First-principles data

## OsSbO4 (C2/c)
r²SCAN results
formation energy: -1.2 eV/atom

## ScV2Sb (Fm-3m)
r²SCAN results
calculated smallest valence-to-conduction band separation at the same k-point: 0.87 eV

## HoAgSe2 (R3m)
HSE results
remark: 4f levels left out
calculated smallest valence-to-conduction band separation at the same k-point: 2.62 eV

## ferroelectric LN
HSE results
calculated smallest valence-to-conduction band separation at the same k-point: 5.10 eV
measured: smallest direct gap 4.12 eV (optical absorption)

## PbPdCl6 (R-3m)
HSE results
calculated smallest valence-to-conduction band separation at the same k-point: 1.60 eV

## La2Re4AlSi3C2 (P4mm)
r²SCAN results
crystallographic density Dx: 10.05 g cm⁻³
formation energy with respect to competing phases: 106 meV atom⁻¹
crystal binding energy relative to isolated atoms: 6.30 eV/atom
electronic density of states at the Fermi level N(EF): 0.64 per eV per atom

## Ta6Os3Cu (P4/mmm)
GGA-PBE results
average volume per atom: 16 A^3/atom

## BeP2O6 (beryllium metaphosphate) (C2)
r²SCAN results
crystallographic density Dx: 1.86 g cm⁻³
formation energy with respect to competing phases: 46 meV atom⁻¹
crystal binding energy relative to isolated atoms: 5.53 eV/atom